DFT results

| formula | space group | case | measured | method | remark | result |
|---|---|---|---|---|---|---|
| Cu3SnS8 | R-3, rhombohedral | - | - | r2SCAN+rVV10 | - | calculated electronic band gap 0.0 eV |
| TiP3N6 | C2/c | - | - | r2SCAN+rVV10 | - | ρ_calc 3.33 g cm⁻³; decomposition energy (negative if stable) 124 meV/atom; atomisation energy per atom 5.11 eV/atom |
| NaMnNbO3 | P3m1, trigonal | - | - | r2SCAN+U | - | ρ_calc 5.29 g cm⁻³; decomposition energy (negative if stable) 76 meV/atom |
| Fe2TcO5 | C2/c, monoclinic | - | - | r2SCAN+U | - | formation enthalpy -1.7 eV/atom |
| PtAu2O5 | P21/m, monoclinic | - | - | r2SCAN+rVV10 | - | volume 15 Å³/atom |
| NdFeTe3 | Pmc21, orthorhombic | - | - | r2SCAN+rVV10 | 4f moments left out | maximum on-site magnetic moment 3.25 μB; volume magnetization μ0M 0.00 T; Fermi-level spin polarization magnitude 0.00 %; energy gain of the FM state over the most stable alternative spin configuration -162 meV per magnetic atom |
| BaBiSnF7 | P4/nmm | - | - | DFT-r2SCAN | - | net magnetization 0.0 μ_B/atom |
| Ni2Be17 | R-3m, rhombohedral | - | - | DFT-r2SCAN | - | net magnetization 0.0 μ_B/atom |
| Li2MnSn3O8 | R-3m, rhombohedral | - | - | DFT-r2SCAN | - | magnetic polarization (J = μ_0M) from r2SCAN 0.00 T |
| CaAs | P-62m, hexagonal | - | volume = 26.39 Å³/atom (diffraction) | r2SCAN+rVV10 | - | volume 26 Å³/atom |
| In2MoO5 | C2/c, monoclinic | - | - | DFT-r2SCAN | - | volume 13 Å³/atom |
| Ag2OF | Cmme, orthorhombic | - | - | DFT-r2SCAN | - | volume 14 Å³/atom |
| Sc2SiTe5 | P-1 | - | - | r2SCAN+rVV10 | - | volume 30 Å³/atom |
| ZnFe4SiO8 | Imm2 | - | - | r2SCAN+U | - | ρ_calc 5.08 g cm⁻³; decomposition energy (negative if stable) 94 meV/atom |
| Pr2Cd3Sb4 | P63mc, hexagonal | - | - | r2SCAN+rVV10 | 4f levels left out | calculated electronic band gap 0.0 eV |
| Mg2Ga2PN5 | P1, triclinic | - | - | r2SCAN+rVV10 | - | volume 11 Å³/atom |
| Cs3SiH3I2 | P3m1, trigonal | - | - | diffusion Monte Carlo on cohesion (with LDA's fixed nodes) | - | cohesive energy E_coh from diffusion quantum Monte Carlo 2.80 eV/atom |
| PtGe3 | R-3m, rhombohedral | - | - | DFT-r2SCAN | - | formation enthalpy -0.2 eV/atom |
| TaPtTe3 | P21/m, monoclinic | - | - | r2SCAN+rVV10 | - | ρ_calc 9.76 g cm⁻³; decomposition energy (negative if stable) 81 meV/atom; atomisation energy per atom 4.78 eV/atom; DOS at EF 0.37 per eV per atom |
| Cu7PdO6 | C2/m | - | - | r2SCAN+U | - | decomposition energy (negative if stable) 25 meV/atom |
| Cs3Mn3InAsF9 | I-42m | - | - | DFT-r2SCAN | - | modulus of elasticity in shear 31 GPa; Young's modulus 79 GPa |
| IrSb2O7 | Pnma, orthorhombic | without spin polarization | - | r2SCAN+rVV10 | - | formation enthalpy -1.3 eV/atom |
| Co2Zr2TaN5 | P1, triclinic | - | - | DFT-r2SCAN | the magnetic order is undecided | net magnetization 0.2 μ_B/atom |
| Sn2Se3 | Pnma | - | - | r2SCAN+rVV10 | - | bulk modulus B 28 GPa |